Computed values

We ran DFT-PBE on Al1 Pr1 Sn1 (I4$_1$md, no. 109) (-1.5% biaxial strain in the (001) plane) and found that its net magnetization is 0.82 Bohr magnetons per atom.
When Co1 Li1 O1 Se1 (R3m, no. 160) (at 1.5 GPa) is calculated with PBE+U (remark: doubtful), the directionally averaged hole effective mass (harmonic mean) is 3.493 m_0.
We ran DFT-PBEsol on L10 iron palladium (spins alternating (110) planes) and found that its net magnetization is 0.00 Bohr magnetons per atom. In the lab, FePd (disordered fcc, Fm-3m) shows a saturation moment per atom of 1.5 μB (298 K, atomically disordered).
We ran DFT-r2SCAN on ordered PbSe$_{0.5}$Te$_{0.5}$ (P4mm, no. 99) (+0.5% uniaxial strain along [001]) and found that its frequency of the lowest Γ-point optical mode (negative values denote imaginary frequencies) is -40.49 cm-1.
We ran DFT-PBE on Cu1 Mg3 O4 (P2/m, no. 10) and found that its electronic density of states near the Fermi level (within about 0.4 eV) is 0.244 states/eV per atom, its spin polarization around the Fermi energy is -0.37 %, its Voigt–Reuss–Hill shear modulus is 77.38 GPa, its aggregate Young's modulus Y (VRH) is 198.8 GPa, its highest spin magnetic moment among all atomic sites is 0.204 μB and its Poisson's ratio (Hill) is 0.284.
When O8 Si1 W1 Y2 (I$\bar{4}$, no. 82) (+0.5% uniaxial strain along [001]) is calculated with HSE06@PBE, the calculated band gap is 4.73 eV.
We ran DFT-r2SCAN on Be1 C1 Te1 Ti1 (I2$_1$2$_1$2$_1$, no. 24) and found that its D$_{calc}$ is 4.510 g/cc, its mean NN distance is 2.032 Å, its a is 4.705 Å, its unit cell dimension b is 4.878 Å, its unit cell dimension c is 12.61 Å and its ⟨d⟩ from the Ti site to its 2 NNs is 1.991 Å.
When LiNiO2 (P4/mmm) (+1.5% biaxial strain in the (110) plane, other dimensions held) is calculated with DFT-PBE (remark: doubtful), the average in-plane normal stress (+ tensile, − compressive) is 5.714 GPa.
When spinel cobalt chromite (-0.8% biaxial strain in the (001) plane) is calculated with DFT-PBEsol, the highest spin magnetic moment among all atomic sites is 2.728 μB, the strain energy E$_s$ is 1.053 meV/atom and the average in-plane normal stress (+ tensile, − compressive) is -1.867 GPa.
We ran PET-OMAD-S (machine-learned potential) on dimolybdenum nitride (R$\bar{3}$m, no. 166) (+1.12% shear strain between [0001] and [1-100]) and found that its strain energy E$_s$ is 0.888 meV/atom and its tangential stress is 2.194 GPa.
We ran CHGNet 0.3.0 (machine-learned potential) on Hf1 Si1 Ta1 (Amm2, no. 38) (-1.5% uniaxial strain along [010]) and found that its volume is 17.5 Å³ per atom.
When Ge2 Sc2 Te5 (P$\bar{3}$m1, no. 164) (+1% biaxial strain in the (11-20) plane, other dimensions held) is calculated with r2SCAN+rVV10 (remark: doubtful), the directionally averaged hole effective mass (harmonic mean) is 0.876 m_0.
When a 2D form of Bi1 Ge2 S5 Sb1 (+1.5% biaxial strain in its plane) is calculated with DFT-PBE (remark: doubtful), the EA is 5.19 eV.
When C2 Ta1 Ti1 (P4/mmm, no. 123) is calculated with MACE-MPA-0 (machine-learned potential), the volume is 10.7 Å³ per atom.
We ran GW (G0W0@PBE) on boron nitride (P$\bar{6}$m2, no. 187) and found that its calculated band gap is 5.95 eV. Experiment gives it an optical gap of 6.04 eV (deep-UV cryogenic micro-photoluminescence of the exciton).
When wurtzite AlSb (P63mc) is calculated with GW (G0W0@PBEsol), the calculated E$_g$^dir is 1.640 eV. Experiment gives AlSb (zincblende, F-43m) a smallest direct gap of 2.3 eV (295 K, critical point E0, electroreflectance).